Calculated properties

Q: What does r²SCAN+rVV10 give for orthorhombic La2Ti2O7 (#36)?
A: The V/N is 13 Å^3/atom.
In experiments on La2Ti2O7 (P21), the volume is 12.65 Å³/atom (diffraction).

Q: What does r²SCAN give for alpha-Nb2C (#62)?
A: The V/N is 14 Å^3/atom.

Task: estimate the r²SCAN result for yttrium copper sulfide (Y2CuS) (#63).
Answer: V/N 22 Å^3/atom

Q: What does r²SCAN give for rhodium arsenide (RhAs3) (#204)?
A: The V/N is 19 Å^3/atom.
When RhAs3 (Im-3) is measured, the volume is 18.86 Å³/atom (diffraction).

Task: estimate the r²SCAN result for scandium zirconium sulfide (ScZrS2) (#166) (no spin).
Answer: V/N 18 Å^3/atom

Q: What does r²SCAN give for La6Ir3Pt intermetallic (#11)?
A: The V/N is 29 Å^3/atom.

Task: estimate the r²SCAN result for lanthanum zinc germanide (La2Zn6Ge3) (#189).
Answer: V/N 19 Å^3/atom
In the lab, La2Zn6Ge3 (P-62m) shows a volume of 19.41 Å³/atom (diffraction).

Q: What does r²SCAN give for pyrite-type PtP2 (Pa-3)?
A: The V/N is 16 Å^3/atom.
When PtP2 (Pa-3) is measured, the volume is 15.40 Å³/atom (diffraction).